According to LDA, Ti7V (P-6m2) (biaxially strained by +2% in the (0001) plane) has a calculated band gap of 0.00 eV.
At the PBE level, PtNi3Si4 (P4/mmm) shows a volume of 12.2 Å³ per atom.
According to PBEsol, TiBiFe2O6 (R3) has a density of states within about 0.2 eV of the Fermi level of 0.778 states/eV per atom, a spin polarisation near the Fermi level of 17.95 % and a largest spin moment on one atom of 3.540 μB.
According to LDA, TiFe5Co6 (P2/m) has a shortest distance from Fe to its first shell of neighbours of 2.380 Å and a longest distance from Fe to its first shell of neighbours of 2.848 Å.
According to PBE, LuSc2N3 (Immm) (+0.8% uniaxial strain along [001]) (remark: without LO-TO splitting) has a highest zone-center phonon of 537 cm⁻¹.
At the r²SCAN level, Ti3IrSi4 (Pm) shows a density of states within about 0.2 eV of the Fermi level of 0.482 states/eV per atom.
At the r²SCAN level, CsPbI3 (caesium lead iodide) (Pm-3m) shows a volume of 50.5 Å³ per atom. In experiments on CsPbI3 (Pnma), the volume is 44.51 Å³/atom (295 K, diffraction).
At the LDA level, Mo4SSe7 (P3m1) (-0.5% biaxial strain in the (0001) plane) shows a calculated smallest direct gap of 1.059 eV.